Co3Pd in Imm2, alternating spin-up and spin-down (100) planes by DFT (PBE) → density 9.615 g/cm³, mean distance to the nearest neighbour 2.500 Å
Mg3Y2As4 in P-43m, (001)-plane biaxial strain: +0.75% by DFT (PBE) → density 3.431 g/cm³, mean distance to the nearest neighbour 2.755 Å, shortest distance from Y to its first shell of neighbours 2.729 Å, longest distance from Y to its first shell of neighbours 2.843 Å, strain normal to the (001) plane -0.652 %
CoNiSi in F-43m by DFT (PBEsol) → density 6.510 g/cm³, mean distance to the nearest neighbour 2.294 Å, lattice constant a 5.297 Å, mean distance from the Co site to its 4 nearest neighbours 2.294 Å
Al2PAs in Pm by DFT (PBEsol) → density 3.071 g/cm³, mean distance to the nearest neighbour 2.396 Å, lattice constant a 6.821 Å, lattice constant b 3.940 Å, lattice constant c 9.649 Å, β of the conventional cell 90.02 °
CoPS3 in C2 by rVV10 (remark: not the ground state) → density 3.438 g/cm³, lattice constant a 5.840 Å, lattice constant b 10.12 Å, β of the conventional cell 108.0 °
c-BAs by rev-vdW-DF2 → density 5.130 g/cm³, mean distance to the nearest neighbour 2.081 Å, lattice constant a 4.806 Å, mean distance from the As site to its 3 nearest neighbours 2.081 Å [observed: density 5.22 g/cm³, a = 4.78 Å (powder X-ray diffraction)]
RuMoS5 in I4mm by DFT (PBE) → density 2.719 g/cm³, mean distance to the nearest neighbour 2.245 Å, lattice constant a 6.266 Å, lattice constant c 11.12 Å, mean distance from the Ru site to its 5 nearest neighbours 2.268 Å
In6PtGe2O9 in Fm-3m, (001)-plane biaxial strain: +1.5% by DFT (PBE) → density 7.196 g/cm³, mean distance to the nearest neighbour 2.056 Å, shortest distance from O to its first shell of neighbours 1.785 Å, longest distance from O to its first shell of neighbours 2.663 Å, strain normal to the (001) plane -1.664 %
Cd2HgSe3 in Imm2 by DFT (PBE) → density 6.076 g/cm³, mean distance to the nearest neighbour 2.692 Å, lattice constant a 4.410 Å, lattice constant b 13.21 Å, lattice constant c 6.215 Å, mean distance from the Se site to its 4 nearest neighbours 2.696 Å
TaSn2S6 in P-3m1 by PBE+D3(BJ) → density 5.330 g/cm³, mean distance to the nearest neighbour 2.538 Å, lattice constant a 3.555 Å, lattice constant c 17.39 Å, mean distance from the S site to its 3 nearest neighbours 2.538 Å
MgSnN2 in P-6m2 by DFT (PBE) → density 5.337 g/cm³, mean distance to the nearest neighbour 2.158 Å, lattice constant a 3.737 Å, lattice constant c 4.400 Å, mean distance from the Sn site to its 5 nearest neighbours 2.175 Å
PtNiGeSi in Pmn2_1 by DFT (PBE) → density 10.06 g/cm³, mean distance to the nearest neighbour 2.429 Å, lattice constant a 3.535 Å, lattice constant b 5.578 Å, lattice constant c 5.938 Å, mean distance from the Ni site to its 10 nearest neighbours 2.644 Å
ordered Hf0.5Ti0.5S2 in P-4m2 by DFT (PBE) → density 5.037 g/cm³, mean distance to the nearest neighbour 2.480 Å, lattice constant a 4.306 Å, lattice constant c 6.304 Å, mean distance from the S site to its 2 nearest neighbours 2.480 Å
Co5Ag6Au in P3m1 by DFT (PBE) → density 10.41 g/cm³, mean distance to the nearest neighbour 2.640 Å, lattice constant a 2.774 Å, lattice constant c 27.25 Å, mean distance from the Au site to its 12 nearest neighbours 2.893 Å
Ta3CN2 in Imm2 by DFT (PBEsol) → density 14.05 g/cm³, mean distance to the nearest neighbour 2.086 Å, lattice constant a 5.820 Å, lattice constant b 9.007 Å, lattice constant c 5.258 Å
antiperovskite Cr3GaN, (001)-plane biaxial strain: +1% by DFT (PBEsol) → density 7.278 g/cm³, mean distance to the nearest neighbour 2.050 Å, shortest distance from N to its first shell of neighbours 1.879 Å, longest distance from N to its first shell of neighbours 1.908 Å, strain normal to the (001) plane -0.526 %
L21 MnPd2Ge by DFT (PBEsol) → density 9.863 g/cm³, mean distance to the nearest neighbour 2.650 Å, lattice constant a 6.120 Å, mean distance from the Pd site to its 8 nearest neighbours 2.650 Å [observed: a = 6.182 Å (L2_1, partially disordered)]
NaCuS in P4/nmm by DFT (PBEsol) → density 4.024 g/cm³, mean distance to the nearest neighbour 2.552 Å, lattice constant a 3.856 Å, lattice constant c 6.584 Å, mean distance from the S site to its 4 nearest neighbours 2.400 Å
MnPd in R-3m by DFT (PBE) (remark: not the ground state) → density 8.793 g/cm³, mean distance to the nearest neighbour 2.698 Å, lattice constant a 2.876 Å, lattice constant c 12.76 Å, mean distance from the Mn site to its 12 nearest neighbours 2.787 Å
NiTi in R-3m by DFT (PBE) → density 6.376 g/cm³, mean distance to the nearest neighbour 2.594 Å, lattice constant a 2.815 Å, lattice constant c 12.13 Å, shortest distance from Ni to another atom 2.594 Å [observed: NiTi (phase not stated): density 6.4 g/cm³]
Ga8P7Sb in Cm by DFT (PBE) → density 4.256 g/cm³, mean distance to the nearest neighbour 2.393 Å, lattice constant a 25.92 Å, lattice constant b 3.955 Å, lattice constant c 6.848 Å, β of the conventional cell 95.04 °
CsLiNb2O6 in P4/mmm by DFT (r2SCAN) → density 5.356 g/cm³, mean distance to the nearest neighbour 2.175 Å, lattice constant a 5.707 Å, lattice constant c 4.015 Å, mean distance from the Li site to its 12 nearest neighbours 2.815 Å
HfTaN in Pm, Pm chemical order, 42% hetero-pairs by DFT (r2SCAN) → density 14.61 g/cm³, mean distance to the nearest neighbour 2.182 Å, lattice constant a 5.551 Å, lattice constant b 3.077 Å, lattice constant c 9.936 Å, β of the conventional cell 90.36 °
Zr2GeO6 in P-3m1 by DFT (PBE) → density 6.147 g/cm³, mean distance to the nearest neighbour 2.120 Å, lattice constant a 3.555 Å, lattice constant c 8.666 Å, mean distance from the Ge site to its 8 nearest neighbours 2.113 Å